Formula; Symmetry; System; Functional; Remark; Result; measured
monoclinic Sc6O5(20-1) slab; C2/m, monoclinic; -; r2SCAN meta-GGA; -; surface energy σ 1.3 J m⁻²; -
tetragonal MgBeS2; I-42d, tetragonal; -; r2SCAN, under hydrostatic pressure; -; B (hydrostatic compression) 75 GPa; -
monoclinic La2Se3O10; C2/c, monoclinic; temperature: 300; Boltzmann equation in PET-MAD, on a structure that the potential relaxed and DFT didn't; -; "orientationally averaged κph at room temperature from the BTE with MLIP force constants 0.88 W/(m K); κph at room temperature along the most thermally conductive direction, from the BTE using a machine learning potential (MLP) 1.04 W/(m K); lowest directional lattice thermal conductivity at room temperature from the Boltzmann transport equation with a machine-learning interatomic potential 0.68 W/(m K); κL,max/κL,min at room temperature (MLIP, BTE) 1.54; average lattice thermal conductivity without isotope scattering at room temperature from the Boltzmann transport equation with a machine-learned interatomic potential 0.88 W/(m K); mean frequency-normalised phonon linewidth at room temperature from MLIP-based Boltzmann transport 4.91 %"; -
LaBS3; Pna21; -; r2SCAN meta-GGA; -; compression modulus 55 GPa; -
monoclinic FeIrSb5Te(010) slab; C2/m, monoclinic; non-spin-polarized; r2SCAN meta-GGA; -; surface energy σ 0.9 J m⁻²; -
rhombohedral Gd3LuGe4O14; R-3m, rhombohedral; -; r2SCAN meta-GGA; the magnetic order is undecided; "largest site-resolved magnetic moment 6.81 Bohr magnetons; magnetization 0.33 T; energy change from FM to the most stable non-FM ordering -3 meV per magnetic atom"; -
Ba2AlNbO6; Fm-3m; -; r2SCAN meta-GGA; -; ΔHf -3.2 eV atom⁻¹; -
monoclinic CuAlGeSiN4; Pc, monoclinic; -; r2SCAN, of the electrons alone, at long wavelengths; -; "index of refraction 2.315; birefringence 0.018"; -
ThMo2O6; Pnma; -; r2SCAN+U; -; calculated min. direct gap 1.41 eV; -
K2NiO3; Cmcm; (111) surface, no spin; r2SCAN+U; -; surface energy σ 0.7 J m⁻²; -
rhombohedral lanthanum orthoferrite; -; -; HSE06 hybrid DFT; -; "birefringence at 193 nm from the HSE06 band structure 0.001; HSE06 refractive index at 193 nm 1.95"; -
YMo2SiC; Cmcm; -; r2SCAN meta-GGA; -; ΔHf -0.5 eV atom⁻¹; -
monoclinic ordered Cd0.5Zn0.5Sb2O4; P2, monoclinic; -; r2SCAN+rVV10; -; atomic volume 16 A^3/atom; -
hexagonal CaAs2O6; P6_3/mcm, hexagonal; -; r2SCAN meta-GGA; -; "mass density 4.57 g cm⁻³; E_hull (compound itself excluded from the hull) 6 meV per atom; atomisation energy per atom 4.69 eV atom⁻¹"; -
orthorhombic CaMg4SnBi2; Amm2, orthorhombic; -; perturbation theory (r2SCAN); -; ε_inf specified in the AMSET settings 12.8; -
O1-cobalt dioxide; -; -; r2SCAN meta-GGA; -; "mass density 4.92 g cm⁻³; atomisation energy per atom 4.47 eV atom⁻¹"; -
orthorhombic calcium scandate; Imma, orthorhombic; -; r2SCAN meta-GGA; -; atomic volume 13 A^3/atom; CaSc2O4 (Pnma): volume 11.80 Å³/atom (diffraction)
Cs3NaHf2O6; Ima2; -; r2SCAN meta-GGA; -; atomic volume 21 A^3/atom; -
tetragonal Pd8Te; I4/mmm, tetragonal; -; r2SCAN meta-GGA; -; "mass density 11.60 g cm⁻³; E_hull (compound itself excluded from the hull) 12 meV per atom; atomisation energy per atom 4.02 eV atom⁻¹; density of states at the Fermi energy 0.99 per eV per atom"; -
trigonal ordered ZnZr0.5Ti0.5N2; P3m1, trigonal; -; GGA-PBEsol; -; "mass density 6.00 g cm⁻³; E_hull (compound itself excluded from the hull) 58 meV per atom"; -
cubic ordered ZnTe0.25Se0.75; P-43m, cubic; -; r2SCAN+rVV10; -; compression modulus 63 GPa; -
Tl2Sr2Pb2Mg3Ge4Se16; I-42d; temperature: 300; r2SCAN meta-GGA; -; κL along c at room temperature (r2SCAN-BTE) 0.33 W/(m K); -
tetragonal Li2WSiN4; I-4, tetragonal; -; HSE06 hybrid DFT; -; "calculated min. direct gap 3.89 eV; calculated energy gap including spin-orbit interaction 3.70 eV"; -
hexagonal NbMoC2; P6_3/mmc, hexagonal; -; r2SCAN meta-GGA; -; "elastic shear modulus 154 GPa; Young's modulus 400 GPa"; -
orthorhombic Cu3GaS4; P222_1, orthorhombic; -; r2SCAN meta-GGA; -; "elastic shear modulus 30 GPa; Young's modulus 80 GPa"; -
rhombohedral Cd2Hf2(CN2)3N2; R-3m, rhombohedral; -; r2SCAN meta-GGA; -; "splitting between the lowest and next conduction bands at the conduction band minimum 0.65 eV; closest approach in energy of the top valence band to the next lower band around the VBM 0.18 eV; lowest hole effective mass in any crystal direction 2.98 m₀; mh* along the heaviest direction 14.05 m₀; abs(Ev↑ − Ev↓) 0.00 eV; splitting between the top two valence bands at the VBM 0.25 eV"; -
hexagonal Mo2SiP; P-6m2, hexagonal; -; r2SCAN meta-GGA; -; ΔHf -0.5 eV atom⁻¹; -
Na2Si2O5; P21/c; -; r2SCAN meta-GGA; -; magnetic moment 0.0 Bohr magnetons per atom; -
Nb2VO3; P4/mmm; -; Meep, on r2SCAN+U; -; "polarization contrast ratio of the wire grid at a wavelength of 365 nm 20.8 dB; transmittance of the wire-grid polarizer at 365 nm 64 %"; -
3R delafossite YCuO2; -; -; r2SCAN meta-GGA; -; compression modulus 128 GPa; -
cubic Ce3Be3Al2O12(100) slab; Ia-3d, cubic; -; r2SCAN meta-GGA; may be polar; surface energy σ 1.5 J m⁻²; -
cubic LiCuS; F-43m, cubic; -; HSE06 hybrid DFT; -; calculated band-gap energy 2.3 eV; LiCuS (phase not stated): optical gap 2.0 eV (assuming indirect transition, sputtered film, optical transmission and reflection)